HfO$_{8}$Si$_{2}$Ti (Pm) was studied in DFT-PBEsol, where its calculated largest gap near E$_{F}$ equals 1.833 eV and its calculated energy of the lowest unoccupied state relative to the highest occupied state equals 1.833 eV.
Te$_{\mathrm{B}}$ in BPt$_{2}$ (P6$_{3}$/mmc) (sublattice concentration 1/8) was studied in r2SCAN+SOC, where its average DOS within approximately ±0.4 eV of the Fermi level equals 0.434 states/eV per atom.
The (100) surface of ZrSnO4 (I-4m2) (9.9 Å film) was studied in HISS+SOC, where its electron affinity equals 3.3 eV.
Within DFT-PBEsol, BiLiNa$_{2}$O$_{4}$ (Fmmm) (remark: doubtful: it relaxed to a cell whose proportions differ from the given one's by over 8%) is found to have an optical transition energy (median) of 5.305 eV and an excess enthalpy over a mechanical mixture of I4/mmm Li$_{3}$BiO$_{4}$ and I4/mmm Na$_{3}$BiO$_{4}$ of 18.52 meV/atom.
A 2D sheet of Pt$_{2}$Se$_{8}$SnTi was studied in DFT-PBEsol, where its electron affinity equals 4.8 eV.
Within PET-OMat-S (machine-learned potential), W$_{\mathrm{Nb}}^{0}$ in Nb$_{3}$W$_{4}$ (R3) (supercell of 35 atoms, under niobium-rich conditions) is found to have an E$_{f}$ of 0.0 eV.
Within DFT-r2SCAN, CsOsNO3 (Pnma) is found to have a lattice parameter along the a axis of 8.431 Å, a lattice parameter b of 7.275 Å and a c lattice constant of 8.077 Å. Experiment gives it a = 8.409, b = 7.242, c = 8.089 Å (diffraction, on the paper's own axes).
Within DFT-HSE06, the (0 1 0) ClH$_{2}$O$_{2}$Yb surface (P2$_{1}$/m) (thickness t = 7.0 Å) (remark: doubtful; 4f levels left out) is found to have an electron affinity of 2.1 eV.
The (100) surface of Fe5Ga (Cmmm) (3.9 Å film) was studied in DFT-HSE06, where its average DOS within approximately ±0.2 eV of the Fermi level equals 0.292 states/eV per atom, its spin polarisation near the Fermi level equals -14.66 % and its largest single-site spin moment (m$_{max}$) equals 3.264 Bohr magnetons.
Within DFT-r2SCAN, Te$_{\mathrm{As}}$ in As$_{2}$BaLi$_{4}$ (R-3m) (sublattice concentration 1/14) is found to have a substitution energy E$_{sub}$ of -0.2 eV.
CuGePS (R3m) was studied in SevenNet-l3i5 (machine-learned potential), where its bulk modulus K equals 73 GPa.
Within MS-B86bl, Ta$_{\mathrm{Sc}}$ (site 2 of 3) in LaSc$_{3}$Zn$_{4}$ (P4/mmm) (sublattice concentration 1/12) (remark: doubtful: it includes the strain energy of another functional's geometry) is found to have a substitution energy E$_{sub}$ of 2.0 eV.
Within DFT-PBEsol, Cd$_{\mathrm{Zn}}$ (site 5 of 7) in HfMgZn$_{11}$ (P-1) (sublattice concentration 1/22) is found to have an average DOS within approximately ±0.4 eV of the Fermi level of 0.236 states/eV per atom.
Within DFT-r2SCAN, Ag substituting for Zn in Sc2Cu2Zn (P4/mbm) (1 in 6) is found to have a substitution energy E$_{sub}$ of 0.1 eV.
Within DFT (LDA), the (1 1 0) CaN$_{2}$Si surface (I-42d) (thickness t = 3.7 Å) is found to have an ionization potential of 4.3 eV.
Within vdW-DF3-opt1, HgZn2S2Se (R3m) is found to have a calculated energy gap of 0.0 eV.